Computed values

Formula & Symmetry & System & experiment & Theory & Remark & Result \\
\hline
AlAsCdTe & R3m & - & - & LDA & - & electron effective mass 0.07 m_e \\
Al5AsSb4 & I-4m2 & - & - & PBEsol & - & transverse speed of sound in a polycrystal 2.706 km/s; elastic Debye temperature 295.9 K \\
Al$_2$GaP$_3$ & P3m1 & uniaxially strained by +1% along [0001] & - & PBEsol & - & volume 20.5 Å³/atom \\
BP & P6$_3$/mmc & - & BP (zincblende, F-43m): band gap 2.1 eV (300 K) & vdW-DF3-opt2 & - & calculated band gap 0.00 eV \\
Cu$_2$RuSc$_2$ & I4/mmm & - & - & PET-OMat-S (machine-learned potential) & - & formation energy -0.42 eV/atom \\
AsIn$_4$Sb$_3$ & P$\bar{4}$m2 & - & - & PBEsol & - & elastic constant C44 27.33 GPa; Poisson's ratio (Hill average) 0.301; Vickers hardness (empirical estimate) 3.149 GPa; longitudinal speed of sound in a polycrystal 3.600 km/s; transverse speed of sound in a polycrystal 1.921 km/s; elastic Debye temperature 199.1 K \\
O$_8$PSr$_3$V & R3m & under 5 GPa & - & PBE0 & without LO-TO splitting & highest zone-center phonon 1072 cm-1 \\
NaCdP & P63/mmc & - & - & vdW-DF3-opt1 & - & calculated smallest direct gap 0.222 eV \\
AsBiCu$_2$Sb$_2$Sn$_2$ & C2 & - & - & HSE12s & - & volume 28.1 Å³/atom \\
SnZrI5Cl & P1 & - & - & CAM-B3LYP & - & shear modulus (Hill average) 3.89 GPa; Young's modulus (Hill average) 9.29 GPa; Poisson's ratio (Hill average) 0.196; longitudinal speed of sound in a polycrystal 1.588 km/s; transverse speed of sound in a polycrystal 0.977 km/s; elastic Debye temperature 90.34 K \\
C$_4$HgN$_4$S$_4$Zn & I$\bar{4}$ & - & a = 11.032, c = 4.429 Å (X-ray diffraction) & r2SCAN & doubtful: two programs disagree under PBEsol & lattice constant c 4.597 Å \\
AlIn$_7$Sb$_8$ & R3m & - & - & HSE06 & - & calculated band gap 0.48 eV \\
MoV & Pm$\bar{3}$m & - & - & HSE06 & - & elastic constant C44 18.29 GPa; Poisson's ratio (Hill average) 0.417; longitudinal speed of sound in a polycrystal 5.980 km/s; transverse speed of sound in a polycrystal 2.253 km/s; elastic Debye temperature 315.3 K \\
hexagonal ErHBr$_2$ & P6$_3$/mmc, No. 194 & - & - & rev-vdW-DF2+U+SOC & - & magnetic moment 0.71 μB/atom \\
O$_3$PbTi & P2$_1$/m & - & O3PbTi (P4mm): electronic permittivity 7 (300 K), refractive index 2.668 (ceramic, at 633 nm, 300 K, ellipsometry) & r2SCAN & - & mean electronic relative permittivity 5.017; long-wavelength refractive index (mean over directions) 2.240 \\
Mo$_3$SSe$_7$W & P3m1 & under 6 GPa & - & HSE06+D3(BJ) & - & volume 17.3 Å³/atom \\